Calculated properties

| formula | space group | case | functional | remark | result | lab value |
|---|---|---|---|---|---|---|
| rocksalt chromium(III) nitride | Fm-3m | - | PET-OMat-S (machine-learned potential) | not the ground state | K_0 200 GPa | bulk modulus = 257 GPa (powder, 300 K, synchrotron X-ray diffraction in a large-volume press) |
| SnGeS2 | P4/mmm | - | DFT (LDA) | - | enthalpy of formation -0.40 eV atom⁻¹ | - |
| TlFeNbO4 | P4322 | - | PBE+U | - | a 6.746 Å; cell parameter along the c axis 9.237 Å | - |
| PtSeTe | P3m1 | at a pressure of 3 GPa | PBE+D3(BJ) | - | a 3.894 Å; cell parameter along the c axis 4.775 Å; volumetric mass density 10.64 g cm⁻³; average nearest-neighbour interatomic distance 2.594 Å; smallest first-neighbour distance of selenium 2.572 Å; longest Se–neighbour distance in the first coordination sphere 2.572 Å | - |
| boron nitride (BN) | F-43m | - | GW (G0W0 from PBE) | - | computed minimum direct band gap 10.89 eV | BN (hexagonal (layered), P63/mmc): smallest direct gap = 6.42 eV (film, 300 K, photocurrent excitation spectroscopy) |
| W12Pt2AgAl | P2/m | - | DFT (LDA) | - | density of states N(E) averaged over approximately E_F ± 0.4 eV 0.728 states/eV per atom | - |
| ordered ZnSe0.5Te0.5 | Pmn21 | - | optB88-vdW | doubtful: it includes the strain energy of another functional's geometry | relative energy E_rel (reference: P3m1 ordering) -6.554 meV atom⁻¹ | - |
| HfNbTi2O8 | Cm | - | DFT-r2SCAN | doubtful: it includes the strain energy of another functional's geometry | enthalpy of formation -3.27 eV atom⁻¹ | - |